- monoclinic Y2Mo3Si4 [No. 14]: DFT (LDA) shear modulus 110 GPa, Young's modulus 272 GPa
- HoGaO3 [Pnma]: DFT (r2SCAN) shear modulus 96 GPa, Young's modulus 250 GPa
- rock-salt MnTe [No. 225]: DFT (r2SCAN) shear modulus 34 GPa, Young's modulus 84 GPa; vs observed: MnTe (F-43m): Young's modulus 34 GPa (film, nanoindentation on the)
- tetragonal PrRh2Zn4 [No. 136]: DFT (r2SCAN) shear modulus 26 GPa, Young's modulus 73 GPa
- Ca3TlN [Pm-3m]: DFT (r2SCAN) shear modulus 38 GPa, Young's modulus 92 GPa
- cubic ordered Hf0.75Ti0.25C [No. 221]: DFT (r2SCAN) shear modulus 191 GPa, Young's modulus 456 GPa
- orthorhombic Sr8Pd23TaO32 [No. 44]: DFT (r2SCAN) shear modulus 65 GPa, Young's modulus 174 GPa
- trigonal Li3GdP2 [No. 164]: DFT (r2SCAN) shear modulus 55 GPa, Young's modulus 128 GPa
- CsCrF4 [P-62m]: r2SCAN+U shear modulus 22 GPa, Young's modulus 54 GPa
- rhombohedral Rh3Se8 [No. 148]: r2SCAN+rVV10 shear modulus 57 GPa, Young's modulus 141 GPa
- tetragonal HfIr2 [No. 141]: DFT (r2SCAN) shear modulus 126 GPa, Young's modulus 326 GPa
- Ti2NbSi2 [P4/mbm]: DFT (PBEsol) shear modulus 112 GPa, Young's modulus 276 GPa
- Ba7Al4Sb9 [Pmmn]: r2SCAN+rVV10 shear modulus 17 GPa, Young's modulus 45 GPa
- monoclinic Y4Te3S2 [No. 12]: DFT (r2SCAN) shear modulus 28 GPa, Young's modulus 71 GPa
- tetragonal V3W4Mo4 [No. 139]: DFT (r2SCAN) shear modulus 98 GPa, Young's modulus 262 GPa
- trigonal Mg5O(OH)8 [No. 164]: r2SCAN+rVV10 shear modulus 44 GPa, Young's modulus 108 GPa
- orthorhombic K2CuSb [No. 63]: r2SCAN+rVV10 shear modulus 9 GPa, Young's modulus 25 GPa
- tetragonal Nb4CrSi3 [No. 140]: DFT (r2SCAN) shear modulus 114 GPa, Young's modulus 283 GPa
- rhombohedral Ti4GaC2 [No. 166]: DFT (r2SCAN) shear modulus 73 GPa, Young's modulus 187 GPa
- hexagonal CrAs [No. 194]: DFT (r2SCAN) shear modulus 68 GPa
- hexagonal Ca2HgN [No. 194]: DFT (r2SCAN) shear modulus 19 GPa, Young's modulus 49 GPa
- monoclinic HoRh3As2 [No. 12]: DFT (r2SCAN) shear modulus 67 GPa, Young's modulus 179 GPa
- CdV2O4 [I41/a]: r2SCAN+U shear modulus 50 GPa, Young's modulus 136 GPa
- tetragonal Nb3Sb [No. 121]: DFT (r2SCAN) shear modulus 50 GPa, Young's modulus 138 GPa